First-principles data

At the v2-sregTM level, IrSnSe4 (space group C2/m) shows a density of states within about 0.2 eV of the Fermi level of 0.635 states/eV per atom. According to rMS-RPBEl, Ba$_5$Al$_5$Sn (space group No. 187) (remark: doubtful) has a density of states within about 0.4 eV of the Fermi level of 0.402 states/eV per atom. At the r²SCAN+SOC level, a neutral Pt vacancy (site 2 of 3) in WPt5 (space group Cmmm) (36-atom cell) shows a density of states within about 0.4 eV of the Fermi level of 0.781 states/eV per atom. According to LDA, the (0001) surface plane of indium(III) telluride (space group No. 167) (slab thickness = 13.3 Å) (remark: doubtful) has a work function of 5.65 eV. According to BEEF-vdW, Mg$_4$RhAu$_2$Ag (space group No. 166) has a density of states within about 0.4 eV of the Fermi level of 0.327 states/eV per atom. According to SevenNet-0 (machine-learned potential), Cd replacing Mo (CdMo) in beta-molybdenum digermanide (substitution level 1/9) has a substitution energy of 2.22 eV. According to r²SCAN+D3(BJ)-ATM, In replacing Zn (InZn) (3-fold site) in CdZnSiO$_4$ (space group No. 8) (substitution level 1/4) has a calculated widest gap near the Fermi level of 1.296 eV and a calculated gap between filled and empty levels of 0.000 eV. At the r²SCAN level, a neutral In vacancy (next to 3 As and 1 P) in In2PAs (space group Pca21) (32-atom cell, from the pure elements) shows a formation energy of 2.99 eV. At the PET-OMAD-S (machine-learned potential) level, Ti replacing Sc (TiSc) in discandium carbide (space group No. 164) (substitution level 1/18) shows a substitution energy of -0.18 eV. According to PBEsol, a neutral Al-on-Hf antisite in Hf2CoAl3 (space group P63/mmc) (36-atom cell) has a density of states within about 0.4 eV of the Fermi level of 0.800 states/eV per atom, a net spin moment of the cell of 0.000 μB and a largest spin moment on one atom of 0.000 μB. According to r²SCAN, TiAuAl (space group No. 63) has a bulk modulus of 144 GPa. According to r²SCAN, Li replacing Ti (LiTi) in titanium nitride (substitution level 1/16) has a substitution energy of 1.38 eV. At the r²SCAN+rVV10 level, the (100) surface of Zr2CoGa (space group P21/m) (10.2 Å film) shows a density of states within about 0.2 eV of the Fermi level of 0.568 states/eV per atom. At the HSE06 level, a neutral Pd monovacancy (VPd) (site 2 of 3) in Y$_4$Pd$_3$Ge (space group No. 25) (32 atoms/cell) shows a density of states within about 0.4 eV of the Fermi level of 0.549 states/eV per atom. According to PBEsol, Sb replacing Ge (SbGe) (site 1 of 3) in SiGe (space group No. 156) (substitution level 1/12) has a substitution energy of 0.90 eV. According to LDA, CdGa$_2$Se$_2$Te$_2$ (space group No. 1) (remark: doubtful: it includes the strain energy of another functional's geometry) has a formation energy of -0.42 eV/atom. According to PBEsol+SOC, the (1 0 0) surface plane of La$_4$Y$_4$Sc (space group No. 139) (slab thickness = 10.6 Å) has a calculated band gap of 0.00 eV. At the HSE06 level, Tl2MnSnTe4 (space group I-42m) (remark: not the ground state) shows a volume of 33.4 Å³/atom. When it is measured, the volume is 31.72 Å³/atom (175 K, diffraction). According to r²SCAN, Ti replacing W (TiW) in Co$_2$WSi$_2$ (space group No. 139) (substitution level 1/5) has a lattice constant a of 3.532 Å, a lattice constant c of 9.758 Å, a mean distance from the doped site to its 16 nearest neighbours of 2.883 Å and a change in volume per atom of 0.473 %. According to mBEEF, Y$_5$Ge$_2$O$_{12}$ (space group No. 12) has a density of states within about 0.4 eV of the Fermi level of 0.652 states/eV per atom. At the r²SCAN level, a neutral C-on-Si antisite defect (CSi) (site 1 of 2) in MoSi$_2$C$_3$ (space group No. 186) (48-atom supercell, referenced to the pure elements) shows a formation energy of 4.06 eV. At the HSE06 level, Hf$_2$Se$_3$ (space group No. 163) shows a density of states within about 0.4 eV of the Fermi level of 0.303 states/eV per atom. According to r²SCAN, the (1 1 1) surface plane of cesium zirconium chloride (space group No. 225) (slab thickness = 12.0 Å) has an electron affinity of 2.97 eV. At the r²SCAN level, Al$_2$AsSb (space group No. 6) shows a calculated widest gap near the Fermi level of 1.041 eV and a calculated gap between filled and empty levels of 1.041 eV. According to SevenNet-0 (machine-learned potential), a neutral O monovacancy (VO) (next to 3 In and 1 Zn) in Zn$_2$In$_3$AlO$_8$ (space group No. 166) (28-atom supercell, referenced to the pure elements) has a formation energy of 4.31 eV. According to PBEsol, IrSnTe$_4$ (space group No. 12) (remark: without LO-TO splitting) has a highest zone-center phonon frequency of 170 cm-1. At the PET-OMat-S (machine-learned potential) level, the (110) surface of HfAuCuZn (space group F-43m) (6.7 Å film) shows a surface energy of 1.43 J/m2. According to HSE06, Ag substituting for Al in AlB2 (space group P6/mmm) (1 in 24) (remark: doubtful) has a substitution energy of 2.05 eV. According to r²SCAN, Ti substituting for W in NbWMo2 (space group F-43m) (1 in 8) has a substitution energy of -0.21 eV. According to HSE06, Ba$_2$Sr$_2$P$_2$O (space group No. 139) has a bulk modulus of 50 GPa. According to AM05, the neutral point defect Geᵢ in Ge₃SSeTe (space group Cm, monoclinic) (24-atom cell, chemical potentials of the pure elements) (remark: doubtful: it includes the strain energy of another functional's geometry) has a formation energy of 2.23 eV. At the HSE06 level, the (1 0 0) surface plane of SrAl$_2$Te$_4$ (space group No. 125) (slab thickness = 12.3 Å) shows a mean distance to the nearest neighbour of 2.744 Å, a distance between the film's outermost nuclei of 11.36 Å and a shortest distance between two atoms of 2.613 Å.